DFT results

| Formula | Space group | Case | Functional | Remark | Result | expt. |
|---|---|---|---|---|---|---|
| tetragonal ZrMo4 | I4/m, No. 87 | (100) face, 14.3 Å film | DFT (r2SCAN) | - | γ_surf 2.67 J m-2 | - |
| tetragonal CaAu2Ge2 | I4/mmm, No. 139 | neutral Ca_Au, 25-atom cell | vdW-DF | - | near-Fermi-level density of states (DOS, window half-width ≈ 0.4 eV) 0.300 states/eV per atom | - |
| orthorhombic CrNiP | Pnma, No. 62 | (001) face, 6.7 Å film | DFT-PBEsol | not the ground state | mean nearest-neighbour distance 2.256 Å; vertical distance between the film's topmost and bottommost nuclei 5.433 Å; smallest interatomic separation 2.186 Å | - |
| orthorhombic MgAg2Ga5 | Pbam, No. 55 | Zn_Ga (site 2 of 3), 1 in 20 | DFT-PBEsol | - | energy of substitution 0.02 eV | - |
| hexagonal Fe3GeTe2 (FGT) | P63/mmc, No. 194 | - | rVV10 | - | magnetization M 1.07 Bohr magnetons per atom | saturation moment per atom = 0.7391 μB (2 K, vibrating-sample magnetometry) |
| monoclinic LiSr2SiO4F | P21/m, No. 11 | Sn_Si, 1 in 4 | r2SCANh | - | calculated largest gap near EF 4.809 eV; calculated E_LUMO − E_HOMO 4.809 eV | - |
| tetragonal ZnIn2SnSb4 | I-42m, No. 121 | - | DFT-PBEsol | - | B0 45 GPa | - |
| rhombohedral KNa2SbCl6 | R3, No. 146 | neutral K_i, 30-atom cell, from the pure elements | DFT (r2SCAN) | doubtful: it includes the strain energy of another functional's geometry | E_form -0.78 eV | - |
| hexagonal Zr5Ge3N | P63/mcm, No. 193 | B_N, 1 in 4 | DFT-PBEsol | - | near-Fermi-level density of states (DOS, window half-width ≈ 0.4 eV) 0.489 states/eV per atom | - |
| cubic HfCu2In | Fm-3m, No. 225 | (110) face, 6.7 Å film | DFT (r2SCAN) | - | near-Fermi-level density of states (DOS, window half-width ≈ 0.2 eV) 0.650 states/eV per atom | - |
| AgCuSn | I4/mmm | (100) surface, 8.2 Å film | BEEF-vdW | doubtful: it includes the strain energy of another functional's geometry | γ_surf 0.66 J m-2 | - |
| orthorhombic HfFeB4 | Cmmm, No. 65 | - | hybrid DFT (HSE06) | - | near-Fermi-level density of states (DOS, window half-width ≈ 0.4 eV) 0.220 states/eV per atom | - |